First-principles data

rev-vdW-DF2 predicts that trigonal Ta₂TiC₃ (P3̄m1) (-3.6% uniaxial strain along [0001]) has a computed energy band gap of 0.00 eV.

r2SCAN+D4 predicts that hexagonal HgTe (P6₃/mmc) has a computed energy band gap of 0.00 eV. In the lab, HgTe (F-43m) shows a band gap of 0 eV (a semimetal, at an unstated temperature).